DFT results

Formula & Space group & Case & experimental value & Theory & Remark & Result \\
\hline
BeHg3S2Se2 & Fmm2 & +1% biaxial strain in the (001) plane & - & PBEsol & - & calculated band gap 0.18 eV \\
SrMgSe2 & R-3m & +1% (0001) biaxial strain & - & HSE06 & - & calculated band gap 3.07 eV \\
ZrNbAl4 & F-43m & (001) in-plane biaxial strain of +1%, no out-of-plane cell relaxation & - & PBEsol & - & DOS within ~0.2 eV of EF 0.394 states/eV per atom; total energy per atom referenced to zero strain 3.357 meV per atom; average in-plane normal stress (+ tensile, − compressive) 3.178 GPa \\
MgZnO2 & P4/nmm & 2 + 2 superlattice & MgZnO2 (alloy, P63mc): band gap = 4.5 eV (film) & evGW@r2SCAN & - & calculated band gap 5.10 eV \\
MgHf2Sn & P4/mmm & - & - & PET-OMAD-S (machine-learned potential) & - & C44 72.91 GPa; ν_VRH 0.313; longitudinal wave velocity of the polycrystalline aggregate 3.696 km s⁻¹; transverse wave speed cT in a polycrystalline solid 1.928 km s⁻¹; θD from elastic constants 234.4 K \\
Rb2ZrCl2I4 & C2/m & - & - & PBEsol & - & calculated band gap 1.88 eV \\
Fe3AlGe2 & Cmmm & - & - & HISS & - & calculated band gap 0.00 eV \\
HfZrGe2As2 & P4mm & - & - & vdW-DF-cx & - & volume 18.5 Å³/atom \\
CdSnTeO6 & P312 & - & - & SevenNet-l3i5 (machine-learned potential) & - & volume 13.6 Å³/atom \\
Mg2Cd5S7 & R3m & - & - & HSE06 & - & calculated minimum direct band gap 2.490 eV \\
RbAgZnS2 & C2/c & - & - & MS0 & - & me* 0.23 m₀ \\
CaTiPt2Ge & I-4m2 & - & - & r2SCAN & - & calculated density 9.634 g cm⁻³; mean nearest-neighbour (NN) spacing 2.689 Å; lattice constant a 4.049 Å; c lattice constant 11.58 Å; average Pt-site bond length (5 nearest neighbors) 2.581 Å \\
Ta3MoSi2 & Cmmm & - & - & PBEsol & - & bulk modulus K 216 GPa \\
WCo2Ni & P4/mmm & - & - & HSE06 & - & average Fermi velocity 3.728 10⁵ m/s; G_Hill 149.0 GPa; Young's modulus E in the Hill approximation 384.0 GPa; C11 445.8 GPa; C12 222.6 GPa; C13 233.9 GPa \\
PtS2 & R-3m & -3.6% biaxial strain in the (0001) plane & - & GFN1-xTB (tight binding) & doubtful: it relaxed to a cell whose proportions differ from the given one's by over 8% & total energy per atom referenced to zero strain 13.62 meV per atom; average in-plane normal stress (+ tensile, − compressive) -2.806 GPa \\
Sr2AlO4 & I4/mmm & - & - & HSE06 & - & volume 12.9 Å³/atom \\
BaAuZnGa2 & I-4m2 & - & - & HSE06 & - & volume 22.9 Å³/atom \\
sodium metaborate & Cmc21 & -1.5% uniaxial strain parallel to [010] & - & HSE06 & - & lowest zone-centre optic mode frequency (negative when imaginary) 60.99 cm-1 \\
calcium hafnate & R3c & - & - & LDA & without LO-TO splitting & highest Γ-point phonon frequency 820 cm-1 \\
Ba2LaRuO6 & R-3 & +1.5% biaxial strain in the (0001) plane, other dimensions held & unstrained Ba2LaRuO6 (P-1): ordered moment = 1.96 μB (powder, for Ru, neutron diffraction) & r2SCAN & not the ground state & maximum site-projected spin moment 1.837 μB; total energy per atom referenced to zero strain 6.492 meV per atom; average in-plane normal stress (+ tensile, − compressive) 4.233 GPa \\
Hf2RuPd & Fm-3m & - & - & WC & - & lowest zone-centre optic mode frequency (negative when imaginary) 115.1 cm-1 \\
Tl2MoO2S2 & C2/c & at the lattice parameters of K2MoO2S2 & - & HSE06 & - & lowest zone-centre optic mode frequency (negative when imaginary) 21.26 cm-1 \\
KCs4CuO2Se & P4/mmm & - & - & PBEsol & - & calculated minimum direct band gap 0.808 eV \\
TiPtPd2 & Cmcm & - & - & SevenNet-0 (machine-learned potential) & - & ΔHf -0.76 eV per atom \\